1. KTeO3 (I4), (112) surface: r²SCAN specific surface energy 0.4 J/m^2
2. Ti2Te2S (R-3m): r2SCAN+rVV10 atomic volume 22 Å^3/atom
3. AgMnF6 (P-1): r2SCAN+U theoretical minimum vertical gap between the valence and conduction bands 0.66 eV
4. Na2SnGeI3Br3 (R3): r2SCAN+rVV10 wavenumber of the lowest optical phonon at the Γ point 35 cm^-1, highest zone-centre vibrational frequency including the LO shift 186 cm^-1, mean wavenumber of the polar vibrational modes 56 cm^-1
5. rock-salt GeS: r²SCAN atomic volume 20 Å^3/atom [experiment: GeS (Pnma): volume = 20.48 Å³/atom (diffraction)]
6. Hf3OS5 (P21/m): r2SCAN+rVV10 net spin moment 0.0 μB/atom
7. SbNOF6 (P1): r2SCAN+rVV10 enthalpy of formation -1.9 eV atom⁻¹
8. Cs3In2As3 (C2/m), temperature: 300: Boltzmann equation in r2SCAN+rVV10 directionally averaged lattice thermal conductivity κL at 300 K from the r2SCAN phonon BTE 0.44 W/m-K, smallest principal value of the lattice thermal conductivity tensor at 300 K from the Boltzmann transport equation with r²SCAN 0.24 W/m-K, ratio of largest to smallest principal lattice thermal conductivity at 300 K from the phonon Boltzmann equation at the r²SCAN level 2.87, mean relative phonon linewidth at 300 K (dispersion-corrected r2SCAN) 4.1 %